Computed values

AuCoTe2 (No. 194) / DFT-r2SCAN / cell volume per atom: 24 Å^3/atom
Ir7Ru (P-6m2) / PET-OMAD-S (machine-learned potential) / bulk elastic modulus: 360 GPa
Co2AlSi (No. 225) / DFT-r2SCAN / formation energy per atom: -0.5 eV per atom
Cd3Zn3Se2Te4 (No. 8) / DFT (LDA) (remark: doubtful: the gap is so narrow that the bands may be inverted) / effective mass of electrons: 0.05 m_e
MgNdCo2P2 (P-3m1) / DFT-PBEsol / calculated E_g: 0.0 eV
Y4In3GaSe2 (No. 6), uniaxial [010] strain of +0.8% / DFT-HSE06 / mean density of states in a window of roughly ±0.2 eV centred on E_F: 0.193 states/eV per atom / total energy per atom referenced to zero strain: 0.495 meV/atom / tension-positive uniaxial stress: 0.797 GPa
B2 PtAl (No. 221) / rSCAN / calculated E_g: 0.0 eV; vs expt.: PtAl (P213): band gap = 0 eV (a metal, no gap)
BSeCl (No. 38), uniaxial [010] strain of -1% / PET-OMAD-S+D3(BJ) (machine-learned potential) (remark: doubtful: it relaxed to a cell whose proportions differ from the given one's by over 8%) / lowest zone-center optical phonon frequency (negative if imaginary): 75.68 cm-1
Ca2CdSO6 (No. 148) / r²SCAN+D3(BJ)-ATM / calculated smallest direct gap: 3.037 eV
Ba6MgZnO8 (No. 155) / DFT-PBEsol / transverse sound velocity v_t of the polycrystalline aggregate: 2.366 km s⁻¹ / Θ_D (elastic): 299.6 K
CaSiSeO6 (P312), on the lattice of CaGeSeO6 / HISS+SOC / lowest zone-center optical phonon frequency (negative if imaginary): 181.7 cm-1
ZnSiN2 (R3m) / SevenNet-l3i5+D3(BJ) (machine-learned potential) / formation energy per atom: -0.6 eV per atom
Ca2LaNbO6 (No. 148) / DFT-r2SCAN / calculated smallest direct gap: 4.131 eV
YOs (No. 194) / HSE03 / calculated E_g: 0.0 eV
VSnO4 (No. 65) / DFT-PBEsol / net magnetic moment μ: 0.2 μ_B/atom
CrRu2Zn (No. 225), P = 10 GPa / PET-MAD-S 1.6 (machine-learned potential) (remark: without LO-TO splitting) / highest Γ-point phonon frequency: 244 cm-1